Simulation summary

BeGa2O4 [P21/m], +2.4% biaxial strain in the (001) plane | PET-OMat-S+D3(BJ) (machine-learned potential) (remark: without LO-TO splitting) | highest zone-center phonon frequency: 819 cm⁻¹
GeTe [P6_3/mmc] | CHGNet 0.3.0 (machine-learned potential) | volume: 27.3 Å³ per atom [measured: GeTe (Fm-3m): volume = 27.16 Å³/atom (diffraction)]
Cu15Al4 [P4/mmm], under biaxial strain of +4.5% in the (001) plane | EAM (force field) | volume: 12.7 Å³ per atom
Sb4AlGaN6 [Cm] | LAK | mean electron effective mass: 1.01 electron masses
HgZnTe2 [P3m1] | PBE | volume: 32.9 Å³ per atom
In8P3As2Sb3 [P3m1] | PET-MAD-S 1.6 (machine-learned potential) | lowest optical phonon at the zone centre (negative if imaginary): 20.35 cm⁻¹
Ru4Mo3 [R-3m] | LDA (remark: doubtful: it includes the strain energy of another functional's geometry) | formation energy: 0.15 eV per atom
Sn2Pt2S7Se [P3m1] | HSE06@PBE | calculated band gap: 1.08 eV
HfTiO4 [P-4m2] | LDA+U | calculated smallest direct gap: 2.388 eV
ZrTi [Pm-3m], P = 10 GPa | PBEsol | density of states within about 0.2 eV of the Fermi level: 1.825 states/eV per atom | mean Fermi velocity: 3.501 10⁵ m/s
GeSn2N4 [P2_1/m], +3% [001] uniaxial strain | TPSS | mean electron effective mass: 0.12 electron masses
MgZnSc4O8 [F-43m], +1.2% [001] uniaxial strain | r2SCAN | density: 3.917 g/cm³ | mean distance to the nearest neighbour: 2.053 Å | shortest distance from Sc to its first shell of neighbours: 2.111 Å | longest distance from Sc to its first shell of neighbours: 2.131 Å | mean transverse strain: -0.395 %
GaAlPSb [R3m] | rVV10 | volume: 25.7 Å³ per atom
MnFeNi6 [P4/mmm], +3.6% [001] uniaxial strain | PBE | mean transverse strain: -1.173 %
Ba2In2O5 [Ima2], +2% uniaxial strain along [100] | WC | calculated band gap: 0.95 eV [measured: Ba2In2O5 (Ima2): optical gap = 2.94 eV (at an unstated temperature, by diffuse reflectance spectroscopy, on a polycrystal)]
Zn8Se7Te [R3m], +0.75% [0001] uniaxial strain | PBEsol | mean transverse strain: -0.182 %
LiNbO3-type MnTiO3, P = 2.5 GPa | PBEsol | lattice constant a: 5.130 Å | lattice constant c: 13.64 Å | density: 4.831 g/cm³ | mean distance to the nearest neighbour: 1.908 Å | mean distance from the Ti site to its 6 nearest neighbours: 1.985 Å [measured: MnTiO3 (II, R3c) at ambient pressure: a = 5.205, c = 13.699 Å (298 K); MnTiO3 (LiNbO3 structure (MnTiO3-II), R3c) at ambient pressure: density = 4.68 g/cm³]
HfN [P6_3/mmc], under biaxial strain of +0.5% in the (0001) plane | PBE (remark: doubtful) | mean Fermi velocity: 4.753 10⁵ m/s
Na6SiS [P-6m2] | PET-OMat-S (machine-learned potential) | shear modulus (Hill average): 4.15 GPa | Young's modulus (Hill average): 11.60 GPa | elastic constant C11: 26.62 GPa | elastic constant C12: 25.13 GPa | elastic constant C13: 7.23 GPa | elastic constant C33: 40.64 GPa
Al2PAs [R3m], under biaxial strain of +0.5% in the (0001) plane | PBE | calculated smallest direct gap: 2.165 eV
TaWMoP3 [Cm] | PBE | formation energy: -0.66 eV per atom
Si2GeO6 [C222] | revPBE+D3(BJ) | calculated smallest direct gap: 4.763 eV
PdFe5 [P-6m2], on the lattice of PdNi5 | revPBE | net magnetic moment: 2.25 μB per atom
Mn2SSe [P-6m2], P = 20 GPa | r2SCAN (remark: doubtful: the result may owe much to the strain of another method's geometry) | density of states within about 0.2 eV of the Fermi level: 0.096 states/eV per atom | largest spin moment on one atom: 2.963 μB
Bi2SeTe2 [R-3m] | vdW-DF-cx | volume: 32.9 Å³ per atom
VOCl [Pmmn] | LDA (VWN) | net magnetic moment: 0.67 μB per atom
InAl3N4 [Cm], +1% strain along [001], no Poisson relaxation | PBEsol | mean distance to the nearest neighbour: 1.926 Å | shortest distance from N to its first shell of neighbours: 1.866 Å | longest distance from N to its first shell of neighbours: 2.126 Å
Zn3S2Te [P3m1] | LDA | lowest optical phonon at the zone centre (negative if imaginary): 44.31 cm⁻¹
CaPd2Si2 [I4/mmm] | PBEsol | density of states within about 0.2 eV of the Fermi level: 0.514 states/eV per atom
MoCoSi [F-43m], -3% (001) biaxial strain, out-of-plane dimension fixed | PBE | net magnetic moment: 0.19 μB per atom
GaP [R-3m] | r2SCAN+D3(BJ) | calculated band gap: 1.01 eV [measured: GaP (zincblende, F-43m): band gap = 2.25 eV (indirect)]
AlInN2 [Cm] | LDA | mean electron effective mass: 0.17 electron masses